PET-OMat-S (machine-learned potential) run on HfZrIn6 intermetallic in #107, 1 + 1 superlattice finished: Voigt–Reuss–Hill shear modulus = 32.09 GPa, VRH Young's modulus = 84.25 GPa, highest Γ-point phonon frequency of the simulation cell = 162.7 cm^-1, Poisson's ratio from the Hill-averaged bulk and shear moduli = 0.313, polycrystalline longitudinal elastic wave velocity v_l = 3.685 km/s, transverse sound velocity v_t of the polycrystalline aggregate = 1.923 km/s
EAM (force field) run on Co10CuPd intermetallic in #187, 1 + 1 superlattice finished: Voigt–Reuss–Hill shear modulus = 59.30 GPa, VRH Young's modulus = 159.8 GPa, single-crystal elastic constant C11 = 249.9 GPa, single-crystal elastic constant C12 = 150.4 GPa, single-crystal elastic constant C13 = 114.7 GPa, single-crystal elastic constant C33 = 311.2 GPa
PET-OMAD-S (machine-learned potential) run on HfTiV4Mo2N4 in Pmn21, 2 + 2 superlattice finished: Voigt–Reuss–Hill shear modulus = 79.89 GPa, VRH Young's modulus = 208.7 GPa, Poisson's ratio from the Hill-averaged bulk and shear moduli = 0.306, polycrystalline longitudinal elastic wave velocity v_l = 5.936 km/s, transverse sound velocity v_t of the polycrystalline aggregate = 3.136 km/s, elastic Debye temperature θ_D = 461.7 K
PET-OMat-S (machine-learned potential) run on LaAuCuGaSn in Pma2, 2 + 2 superlattice finished: Voigt–Reuss–Hill shear modulus = 32.51 GPa, VRH Young's modulus = 85.86 GPa, Poisson's ratio from the Hill-averaged bulk and shear moduli = 0.321, polycrystalline longitudinal elastic wave velocity v_l = 3.684 km/s, transverse sound velocity v_t of the polycrystalline aggregate = 1.893 km/s, elastic Debye temperature θ_D = 226.9 K
SevenNet-0 (machine-learned potential) run on C6Cr2HfTa2Zr in #25, 1 + 1 superlattice finished: Voigt–Reuss–Hill shear modulus = 117.7 GPa, VRH Young's modulus = 305.7 GPa, Poisson's ratio from the Hill-averaged bulk and shear moduli = 0.299, polycrystalline longitudinal elastic wave velocity v_l = 6.382 km/s, transverse sound velocity v_t of the polycrystalline aggregate = 3.420 km/s, elastic Debye temperature θ_D = 509.6 K
SevenNet-l3i5 (machine-learned potential) run on ZrSnS2TeSe in Cc, 1 + 1 superlattice finished: Voigt–Reuss–Hill shear modulus = 13.10 GPa, VRH Young's modulus = 34.13 GPa, highest Γ-point phonon frequency of the simulation cell = 296.4 cm^-1, Poisson's ratio from the Hill-averaged bulk and shear moduli = 0.303, polycrystalline longitudinal elastic wave velocity v_l = 3.093 km/s, transverse sound velocity v_t of the polycrystalline aggregate = 1.645 km/s
PET-MAD-S 1.6 (machine-learned potential) run on C15 V2Zr finished: Voigt–Reuss–Hill shear modulus = 29.88 GPa, VRH Young's modulus = 81.99 GPa, single-crystal elastic constant C11 = 166.7 GPa, single-crystal elastic constant C12 = 76.89 GPa, single-crystal elastic constant C44 = 22.62 GPa, Poisson's ratio from the Hill-averaged bulk and shear moduli = 0.372; vs measured: Young's modulus = 54.5 GPa (resonant ultrasound spectroscopy)
PET-OMAD-S (machine-learned potential) run on Hf2IrPdSi2 in P21/c, 2 + 2 superlattice finished: Voigt–Reuss–Hill shear modulus = 95.37 GPa, VRH Young's modulus = 244.0 GPa, Poisson's ratio from the Hill-averaged bulk and shear moduli = 0.279, polycrystalline longitudinal elastic wave velocity v_l = 4.969 km/s, transverse sound velocity v_t of the polycrystalline aggregate = 2.749 km/s, elastic Debye temperature θ_D = 364.9 K
MACE-MPA-0 (machine-learned potential) run on NiAuAg2 intermetallic in #160 finished: Voigt–Reuss–Hill shear modulus = 31.53 GPa, VRH Young's modulus = 85.94 GPa, single-crystal elastic constant C11 = 162.1 GPa, single-crystal elastic constant C12 = 88.35 GPa, single-crystal elastic constant C13 = 69.77 GPa, single-crystal elastic constant C33 = 161.9 GPa
PET-OMAD-S (machine-learned potential) run on Cu6TiIn intermetallic in #11, 2 + 2 superlattice finished: Voigt–Reuss–Hill shear modulus = 51.17 GPa, VRH Young's modulus = 136.2 GPa, Poisson's ratio from the Hill-averaged bulk and shear moduli = 0.331, polycrystalline longitudinal elastic wave velocity v_l = 4.823 km/s, transverse sound velocity v_t of the polycrystalline aggregate = 2.427 km/s, elastic Debye temperature θ_D = 344.6 K
HSE06 run on AlGaN2 in P3m1, 1 + 1 superlattice finished: Voigt–Reuss–Hill shear modulus = 123.2 GPa, VRH Young's modulus = 294.1 GPa, Poisson's ratio from the Hill-averaged bulk and shear moduli = 0.193, Vickers hardness H_V from an empirical formula = 18.61 GPa, polycrystalline longitudinal elastic wave velocity v_l = 8.234 km/s, transverse sound velocity v_t of the polycrystalline aggregate = 5.077 km/s
PBEsol run on AgGaSSe in #25, 3 + 3 superlattice finished: Voigt–Reuss–Hill shear modulus = 19.92 GPa, VRH Young's modulus = 54.27 GPa, Poisson's ratio from the Hill-averaged bulk and shear moduli = 0.362, polycrystalline longitudinal elastic wave velocity v_l = 4.167 km/s, transverse sound velocity v_t of the polycrystalline aggregate = 1.936 km/s, elastic Debye temperature θ_D = 229.8 K
PET-OMat-S (machine-learned potential) run on TaNi3Al2 intermetallic in #123 finished: Voigt–Reuss–Hill shear modulus = 65.94 GPa, VRH Young's modulus = 175.5 GPa, single-crystal elastic constant C11 = 216.0 GPa, single-crystal elastic constant C12 = 154.1 GPa, single-crystal elastic constant C13 = 151.2 GPa, single-crystal elastic constant C33 = 211.5 GPa
MACE-MPA-0 (machine-learned potential) run on titanium vanadium boride TiVB2 in #26, 1 + 1 superlattice finished: Voigt–Reuss–Hill shear modulus = 177.7 GPa, VRH Young's modulus = 428.7 GPa, highest Γ-point phonon frequency of the simulation cell = 654.5 cm^-1, Poisson's ratio from the Hill-averaged bulk and shear moduli = 0.206, polycrystalline longitudinal elastic wave velocity v_l = 9.677 km/s, transverse sound velocity v_t of the polycrystalline aggregate = 5.890 km/s
SevenNet-l3i5 (machine-learned potential) run on titanium cobalt phosphide TiCo2P2 in #164 finished: Voigt–Reuss–Hill shear modulus = 46.72 GPa, VRH Young's modulus = 129.4 GPa, single-crystal elastic constant C11 = 266.1 GPa, single-crystal elastic constant C12 = 184.9 GPa, single-crystal elastic constant C13 = 135.6 GPa, single-crystal elastic constant C33 = 251.0 GPa
SevenNet-0 (machine-learned potential) run on barium tungsten nickel arsenide BaWNiAs2 in #119 finished: Voigt–Reuss–Hill shear modulus = 13.26 GPa, VRH Young's modulus = 36.90 GPa, single-crystal elastic constant C11 = 77.93 GPa, single-crystal elastic constant C12 = 70.89 GPa, single-crystal elastic constant C13 = 49.21 GPa, single-crystal elastic constant C33 = 53.17 GPa
MACE-MPA-0 (machine-learned potential) run on yttrium tin germanide Y2SnGe in #12, 2 + 2 superlattice finished: Voigt–Reuss–Hill shear modulus = 42.48 GPa, VRH Young's modulus = 105.5 GPa, Poisson's ratio from the Hill-averaged bulk and shear moduli = 0.241, polycrystalline longitudinal elastic wave velocity v_l = 4.540 km/s, transverse sound velocity v_t of the polycrystalline aggregate = 2.652 km/s, elastic Debye temperature θ_D = 298.0 K
MACE-MPA-0 (machine-learned potential) run on scandium aluminum gallium nitride Sc2AlGaN4 in #6, 1 + 1 superlattice finished: Voigt–Reuss–Hill shear modulus = 48.28 GPa, VRH Young's modulus = 130.3 GPa, highest Γ-point phonon frequency of the simulation cell = 627.6 cm^-1, Poisson's ratio from the Hill-averaged bulk and shear moduli = 0.350, polycrystalline longitudinal elastic wave velocity v_l = 7.281 km/s, transverse sound velocity v_t of the polycrystalline aggregate = 3.498 km/s
MACE-MPA-0 (machine-learned potential) run on AsIn2Sb in #123, 1 + 1 superlattice finished: Voigt–Reuss–Hill shear modulus = 21.76 GPa, VRH Young's modulus = 57.24 GPa, Poisson's ratio from the Hill-averaged bulk and shear moduli = 0.315, polycrystalline longitudinal elastic wave velocity v_l = 3.451 km/s, transverse sound velocity v_t of the polycrystalline aggregate = 1.793 km/s, elastic Debye temperature θ_D = 201.3 K
MACE-MPA-0 (machine-learned potential) run on Ag4InGa in C2/m, 2 + 2 superlattice finished: Voigt–Reuss–Hill shear modulus = 16.12 GPa, VRH Young's modulus = 44.64 GPa, Poisson's ratio from the Hill-averaged bulk and shear moduli = 0.385, polycrystalline longitudinal elastic wave velocity v_l = 3.069 km/s, transverse sound velocity v_t of the polycrystalline aggregate = 1.329 km/s, elastic Debye temperature θ_D = 168.4 K
MACE-MPA-0 (machine-learned potential) run on Ti3V3MoFe intermetallic in #148, 2 + 2 superlattice (remark: doubtful: it relaxed to a cell whose proportions differ from the given one's by over 8%) finished: Voigt–Reuss–Hill shear modulus = 25.46 GPa, VRH Young's modulus = 71.23 GPa, Poisson's ratio from the Hill-averaged bulk and shear moduli = 0.399, polycrystalline longitudinal elastic wave velocity v_l = 4.821 km/s, transverse sound velocity v_t of the polycrystalline aggregate = 1.978 km/s, elastic Debye temperature θ_D = 274.6 K
PET-OMat-S (machine-learned potential) run on TaNbMn2Ni4 in P4/mmm, 1 + 1 superlattice finished: Voigt–Reuss–Hill shear modulus = 75.44 GPa, VRH Young's modulus = 187.3 GPa, Poisson's ratio from the Hill-averaged bulk and shear moduli = 0.241, polycrystalline longitudinal elastic wave velocity v_l = 4.684 km/s, transverse sound velocity v_t of the polycrystalline aggregate = 2.735 km/s, elastic Debye temperature θ_D = 386.8 K
PET-MAD-S 1.6 (machine-learned potential) run on C4HfNbSi2 in #6, 1 + 1 superlattice finished: Voigt–Reuss–Hill shear modulus = 80.14 GPa, VRH Young's modulus = 208.1 GPa, highest Γ-point phonon frequency of the simulation cell = 900.7 cm^-1, Poisson's ratio from the Hill-averaged bulk and shear moduli = 0.298, polycrystalline longitudinal elastic wave velocity v_l = 6.635 km/s, transverse sound velocity v_t of the polycrystalline aggregate = 3.559 km/s
PET-OMat-S (machine-learned potential) run on CoGe2PdPt6Si2 in #1, 2 + 2 superlattice finished: Voigt–Reuss–Hill shear modulus = 27.17 GPa, VRH Young's modulus = 76.62 GPa, Poisson's ratio from the Hill-averaged bulk and shear moduli = 0.410, polycrystalline longitudinal elastic wave velocity v_l = 3.562 km/s, transverse sound velocity v_t of the polycrystalline aggregate = 1.390 km/s, elastic Debye temperature θ_D = 189.7 K
PET-OMat-S (machine-learned potential) run on Zr2Fe7 in C2/m finished: Voigt–Reuss–Hill shear modulus = 43.89 GPa, VRH Young's modulus = 120.0 GPa, Poisson's ratio from the Hill-averaged bulk and shear moduli = 0.367, polycrystalline longitudinal elastic wave velocity v_l = 5.194 km/s, transverse sound velocity v_t of the polycrystalline aggregate = 2.378 km/s, elastic Debye temperature θ_D = 334.0 K
PET-MAD-S 1.6 (machine-learned potential) run on molybdenum tungsten oxide MoWO6 in #143, 1 + 1 superlattice finished: Voigt–Reuss–Hill shear modulus = 58.55 GPa, VRH Young's modulus = 143.3 GPa, highest Γ-point phonon frequency of the simulation cell = 972.6 cm^-1, Poisson's ratio from the Hill-averaged bulk and shear moduli = 0.224, polycrystalline longitudinal elastic wave velocity v_l = 5.065 km/s, transverse sound velocity v_t of the polycrystalline aggregate = 3.020 km/s
PBEsol run on YbPtPb2 intermetallic in #123 finished: Voigt–Reuss–Hill shear modulus = 26.85 GPa, VRH Young's modulus = 71.93 GPa, single-crystal elastic constant C11 = 106.4 GPa, single-crystal elastic constant C13 = 56.03 GPa, single-crystal elastic constant C33 = 93.70 GPa, single-crystal elastic constant C44 = 33.17 GPa
PET-OMat-S (machine-learned potential) run on Pb3Se2Sn3Te4 in #6 finished: Voigt–Reuss–Hill shear modulus = 15.26 GPa, VRH Young's modulus = 39.37 GPa, highest Γ-point phonon frequency of the simulation cell = 135.8 cm^-1, Poisson's ratio from the Hill-averaged bulk and shear moduli = 0.290, polycrystalline longitudinal elastic wave velocity v_l = 2.727 km/s, transverse sound velocity v_t of the polycrystalline aggregate = 1.484 km/s
PET-MAD-S 1.6 (machine-learned potential) run on calcium magnesium tantalum nitride CaMgTaN3 in #5 finished: Voigt–Reuss–Hill shear modulus = 60.64 GPa, VRH Young's modulus = 157.9 GPa, highest Γ-point phonon frequency of the simulation cell = 808.9 cm^-1, Poisson's ratio from the Hill-averaged bulk and shear moduli = 0.302, polycrystalline longitudinal elastic wave velocity v_l = 6.132 km/s, transverse sound velocity v_t of the polycrystalline aggregate = 3.264 km/s
PET-OMat-S (machine-learned potential) run on MgNd2CoCd in P4/mmm finished: Voigt–Reuss–Hill shear modulus = 15.80 GPa, VRH Young's modulus = 42.36 GPa, single-crystal elastic constant C11 = 81.89 GPa, single-crystal elastic constant C12 = 31.35 GPa, single-crystal elastic constant C13 = 21.97 GPa, single-crystal elastic constant C33 = 84.11 GPa
PET-MAD-S 1.6 (machine-learned potential) run on Cu2HfP2SiSnZr in #25, 1 + 1 superlattice finished: Voigt–Reuss–Hill shear modulus = 74.52 GPa, VRH Young's modulus = 187.3 GPa, highest Γ-point phonon frequency of the simulation cell = 349.2 cm^-1, Poisson's ratio from the Hill-averaged bulk and shear moduli = 0.257, polycrystalline longitudinal elastic wave velocity v_l = 5.416 km/s, transverse sound velocity v_t of the polycrystalline aggregate = 3.098 km/s
MACE-MPA-0+D3(BJ) (machine-learned potential) run on O8Si2SnZr in #13, 2 + 2 superlattice finished: Voigt–Reuss–Hill shear modulus = 85.59 GPa, VRH Young's modulus = 227.1 GPa, Poisson's ratio from the Hill-averaged bulk and shear moduli = 0.327, polycrystalline longitudinal elastic wave velocity v_l = 7.798 km/s, transverse sound velocity v_t of the polycrystalline aggregate = 3.958 km/s, elastic Debye temperature θ_D = 613.4 K